AlN (Fm-3m), -2% biaxial strain in the (110) plane / PBEsol / ε_s: 16; vs experimental value: unstrained AlN (hexagonal, P63mc): static permittivity 8.9 (at 1 MHz)
Cd2GeSiP4 (I-4, no. 82) / PBEsol / ε_s: 14
LiAg3I4 (I-42m, no. 121), (001)-plane biaxial strain: +1% / PBEsol / ε_s: 6
LiCa4B3N6 (Im-3m, no. 229) / LDA / ε_s: 14
Be2Zn4S2TeSe3 (C2, no. 5) / r2SCAN / ε_s: 9
M'-LuTaO4 (P2/c, no. 13) / PBEsol / ε_s: 18; vs experimental value: static permittivity 16.2 (M'-type fergusonite, P2/a, ceramic, 300 K, infrared reflectivity fit)
SrZnOTe (P63mc) / r²SCAN+D3(BJ)-ATM / ε_s: 11
BaMg2As2O8 (R-3, no. 148), 1.5 GPa / PBEsol / ε_s: 10
Rb2SeI4 (I4/mmm, no. 139) / PBEsol / ε_s: 8
TlScF6 (R-3, no. 148) / r2SCAN / ε_s: 8
TiO2(B) (C2/m), +0.5% uniaxial strain along [010] / PBEsol / ε_s: 33; vs experimental value: unstrained TiO2 (phase not stated): static permittivity 85 (at 10 GHz)
MgSnAsP (I2_12_12_1, no. 24), cell parameters taken from MgGeAsP / PBEsol (remark: doubtful) / ε_s: 13
B8P3As4Sb (Pm, no. 6) / PBEsol (remark: doubtful) / ε_s: 10
In2C3N6 (C2/m, no. 12) / PBEsol / ε_s: 27
Y2Si2O7 (Fd-3m, no. 227) / PBEsol / ε_s: 16
LiHg2AlSe4 (I-4), +3% biaxial strain in the (110) plane / PBEsol (remark: doubtful) / ε_s: 15
hexagonal GaP, +1.5% equibiaxial strain in (11-20), other strain components zero / r2SCAN / ε_s: 11; vs experimental value: unstrained GaP (zinc blende, F-43m): static permittivity 11.11 (300 K)
MgGeSb2O8 (C2/m, no. 12) / r2SCAN / ε_s: 12
Be4S3O (P-43m, no. 215) / PBEsol / ε_s: 9
cubic BAs, 6 GPa / AM05 / ε_s: 10
cubic perovskite KTaO3 / PBEsol (remark: doubtful: two programs disagree under PBEsol) / ε_s: 269; vs experimental value: static permittivity 242 (cubic perovskite, 298 K)
Ba2LiO2Br (R-3m, no. 166), cell parameters taken from Sr2LiO2Br / r2SCAN / ε_s: 8
TiSnO4 (I-4m2, no. 119) / r²SCAN+D3(BJ)-ATM / ε_s: 47
MgSnBr6 (R-3, no. 148), (0001)-plane biaxial strain: -1.5% / r²SCAN+D3(BJ) / ε_s: 10
MgAgCl3 (R-3, no. 148), +4.5% equibiaxial strain in (0001), other strain components zero / PBEsol / ε_s: 8
HgZn5S4Te2 (R3, no. 146) / PBEsol (remark: doubtful) / ε_s: 12
Mg4ZnCdO6 (C2/m) / PBEsol / ε_s: 17
TlNbO3 (R3m, no. 160) / r²SCAN+D3(BJ) / ε_s: 31
Na3AgAu2C6 (C2/m) / r2SCAN / ε_s: 7
Sr5Se4Te (Immm, no. 71), +2.4% [001] uniaxial strain / PBEsol / ε_s: 12
BaO4I2 (Ccce, no. 68) / r2SCAN / ε_s: 8
δ-Ga2O3, 1.5 GPa / PBEsol / ε_s: 13; vs experimental value: Ga2O3 (C2/m) at ambient pressure: static permittivity 10 (approximate)